Calculated properties

* wurtzite BP in P63mc: r²SCAN average volume per atom 11.6 Å³ per atom [expt.: BP (F-43m): volume 11.68 Å³/atom (diffraction)]
* Pb6S2Te3Se in Amm2, No. 38: HSE06 calculated band gap 0.77 eV
* TiCdK2O4 in I-4, No. 82: DD-r2SCANH calculated band gap 6.13 eV
* GaCuBeS3 in Cm, No. 8, lattice parameters set to BeCuGaSe3 values: PBEsol (remark: without LO-TO splitting) top zone-centre optical mode 454 cm⁻¹
* Ga2Al4SbAs5 in R3, No. 146: PBEsol (remark: doubtful) average high-frequency dielectric constant 11.37, static refractive index n(0) averaged over directions 3.373
* ZnCN2 in R-3m, No. 166: PET-OMAD-S (machine-learned potential) average volume per atom 10.5 Å³ per atom [expt.: ZnCN2 (I-42d): volume 13.16 Å³/atom (293 K, diffraction)]
* BaMg2Au2 in I4/mmm: HSE06 calculated band gap 0.00 eV
* Mo2Ti3 in R-3m, No. 166: BEEF-vdW formation energy from the elements -0.11 eV/atom
* AlGa2InO6 in R-3, No. 148: PBEsol (remark: without LO-TO splitting) top zone-centre optical mode 676 cm⁻¹
* L11 PtAg in R-3m: HISS average DOS within approximately ±0.2 eV of the Fermi level 0.297 states/eV per atom, average Fermi velocity 11.58 10⁵ m/s
* BeMgGe2P4 in I-4, No. 82, lattice parameters set to MgBeSn2P4 values: MS1 calculated band gap 1.40 eV
* Ge3Pb5 in P-43m, No. 215: PET-OMAD-S (machine-learned potential) (remark: without LO-TO splitting) top zone-centre optical mode 173 cm⁻¹
* ZrPtS2Se2 in P3m1: rVV10 formation energy from the elements -0.95 eV/atom
* n = 2 Ruddlesden–Popper Ti2Sr3O7, sheared by +2.25% between the [100] and [001] axes: r2SCAN+D3(BJ) softest optical mode frequency at q = 0 (negative if unstable) 89.06 cm⁻¹, average high-frequency dielectric constant 4.908, static refractive index n(0) averaged over directions 2.215 [expt.: unstrained Ti2Sr3O7 (I4/mmm): electronic permittivity 4.7 (powder, infrared reflectivity fit)]
* Al2CdZnCl8 in P1, No. 1: rVV10 (remark: without LO-TO splitting) top zone-centre optical mode 514 cm⁻¹
* Pb2GeSiO8 in C2/m, No. 12: SevenNet-0+D3(BJ) (machine-learned potential) average volume per atom 11.3 Å³ per atom
* SnFeMnNb in F-43m, No. 216: PBEsol softest optical mode frequency at q = 0 (negative if unstable) 180.8 cm⁻¹
* Ag2SiS3 in Cc, No. 9, external pressure of 8 GPa: PBEsol (remark: without LO-TO splitting) top zone-centre optical mode 601 cm⁻¹
* InTlAg2I4 in P2/m, No. 10: GAM calculated minimum direct band gap 1.901 eV
* CoSc2 in I4/mcm, No. 140: PET-OMat-S (machine-learned potential) softest optical mode frequency at q = 0 (negative if unstable) 89.22 cm⁻¹
* half-Heusler PdTiGe: PBEsol hole effective mass mh* harmonically averaged over directions 0.835 mₑ, modulus of rigidity (Hill average) 55.03 GPa, VRH-averaged elastic modulus E 147.1 GPa, elastic stiffness c11 193.9 GPa, elastic stiffness c12 127.8 GPa
* IrRu2Sc3 in P4/mmm, No. 123: r²SCAN average volume per atom 16.3 Å³ per atom
* BaCa2P2 in P-3m1, +3% uniaxial strain along [11-20], other dimensions held: HSE06 calculated band gap 2.14 eV
* anatase TiO2 in I41/amd, No. 141, +1.5% uniaxial deformation along [100]: PBEsol (remark: without LO-TO splitting) top zone-centre optical mode 616 cm⁻¹ [expt.: unstrained TiO2 (anatase, I41/amd): highest zone-centre phonon 639 cm⁻¹ (powder, Raman)]